## SiGe in #166
rev-vdW-DF2 results
volumetric mass density: 4.713 g/cm3
avg. NN distance r_NN: 2.577 Å
length of lattice vector a: 2.870 Å
lattice parameter c: 29.84 Å
mean distance between the Si site and its first-shell neighbors: 2.577 Å

## Sn2AuCu2Ni in #107
PBEsol results
volumetric mass density: 10.66 g/cm3
avg. NN distance r_NN: 2.552 Å
length of lattice vector a: 3.812 Å
lattice parameter c: 13.30 Å
mean distance d_avg of the 9 nearest atoms from the Ni site: 2.597 Å

## SnZnSeTe in #187
r2SCAN+D3(BJ) results
volumetric mass density: 4.724 g/cm3
avg. NN distance r_NN: 2.646 Å
length of lattice vector a: 4.195 Å
lattice parameter c: 18.02 Å
mean distance d_avg of the 3 nearest atoms from the Zn site: 2.497 Å

## NbWO4 in Cmmm
PBE results
volumetric mass density: 8.094 g/cm3
avg. NN distance r_NN: 2.009 Å
length of lattice vector a: 7.037 Å
unit-cell edge length b: 7.101 Å
lattice parameter c: 2.798 Å
mean distance d_avg of the 6 nearest atoms from the W site: 2.027 Å

## WLaSrNaO6 in #216
PBE results
volumetric mass density: 5.588 g/cm3
avg. NN distance r_NN: 2.197 Å
length of lattice vector a: 8.569 Å
mean distance d_avg of the 12 nearest atoms from the Na site: 3.037 Å

## HgCuS2 in #187
PBE+D3(BJ) results
volumetric mass density: 6.432 g/cm3
avg. NN distance r_NN: 2.333 Å
length of lattice vector a: 4.076 Å
mean distance d_avg of the 3 nearest atoms from the Hg site: 2.534 Å

## cubic Laves phase Co2Ti, uniaxially strained by -3% along [001]
PBEsol results
volumetric mass density: 7.867 g/cm3
avg. NN distance r_NN: 2.418 Å
distance from cobalt to the closest atom in its first coordination shell: 2.298 Å
longest center-to-vertex distance in the Co coordination polyhedron: 2.344 Å
⟨ε_⊥⟩: 1.014 %

## CoFe2Ru in #123
PBE results
volumetric mass density: 9.127 g/cm3
avg. NN distance r_NN: 2.502 Å
length of lattice vector a: 2.906 Å
lattice parameter c: 5.852 Å
mean distance d_avg of the 14 nearest atoms from the Co site: 2.666 Å

## In4SbAs3 in #65
PBE results
volumetric mass density: 6.660 g/cm3
avg. NN distance r_NN: 2.884 Å
length of lattice vector a: 8.342 Å
unit-cell edge length b: 11.73 Å
lattice parameter c: 4.105 Å
mean distance d_avg of the 6 nearest atoms from the Sb site: 3.020 Å

## FeS in P63/mmc
PBE results
volumetric mass density: 5.958 g/cm3
avg. NN distance r_NN: 2.307 Å
length of lattice vector a: 3.332 Å
lattice parameter c: 5.095 Å
mean distance d_avg of the 6 nearest atoms from the S site: 2.307 Å
measured: a = 3.43, c = 5.68 Å (diffraction); FeS (hexagonal): density 4.84 g/cm³

## FeBr2 in #136
rev-vdW-DF2 results
remark: not the ground state
volumetric mass density: 4.914 g/cm3
avg. NN distance r_NN: 2.576 Å
length of lattice vector a: 6.216 Å
lattice parameter c: 3.773 Å
mean distance d_avg of the 4 nearest atoms from the Fe site: 2.576 Å
measured: FeBr2 (phase not stated): density 4.636 g/cm³ (298 K, hexagonal crystals)

## ZrSi2 in #70
PBE results
volumetric mass density: 4.899 g/cm3
avg. NN distance r_NN: 2.662 Å
length of lattice vector a: 5.115 Å
unit-cell edge length b: 8.697 Å
lattice parameter c: 8.985 Å
mean distance d_avg of the 10 nearest atoms from the Zr site: 2.842 Å
measured: ZrSi2 (phase not stated): density 4.88 g/cm³ (orthorhombic)

## GaIn2BiO6 in #146
PBE results
volumetric mass density: 7.540 g/cm3
avg. NN distance r_NN: 2.098 Å
length of lattice vector a: 5.563 Å
lattice parameter c: 14.90 Å
mean distance d_avg of the 6 nearest atoms from the Bi site: 2.413 Å

## BiNaS2 in #123
PBEsol results
volumetric mass density: 5.492 g/cm3
avg. NN distance r_NN: 2.748 Å

## CsCl-type RuSc, biaxial ε_∥ = -1.5%, (001) plane
PBE results
volumetric mass density: 7.442 g/cm3
avg. NN distance r_NN: 2.767 Å
distance from ruthenium to the closest atom in its first coordination shell: 2.767 Å
longest center-to-vertex distance in the Ru coordination polyhedron: 2.767 Å
ε_⊥ (normal to the (001) plane): 1.224 %
measured: unstrained RuSc (B2, Pm-3m): density 7.4 g/cm³

## GeSSe in P1
LDA results
volumetric mass density: 4.310 g/cm3
avg. NN distance r_NN: 2.270 Å
length of lattice vector a: 6.112 Å
unit-cell edge length b: 6.113 Å
lattice parameter c: 7.730 Å
measured: GeSSe (β): density 3.6 g/cm³ (phase obtained by shock compression)